First-principles data

PBE+D3(BJ) run on rock-salt AlAs (Fm-3m) finished: cell volume per atom = 18.0 Å^3/atom; vs experiment: AlAs (F-43m): volume 22.67 Å³/atom (diffraction)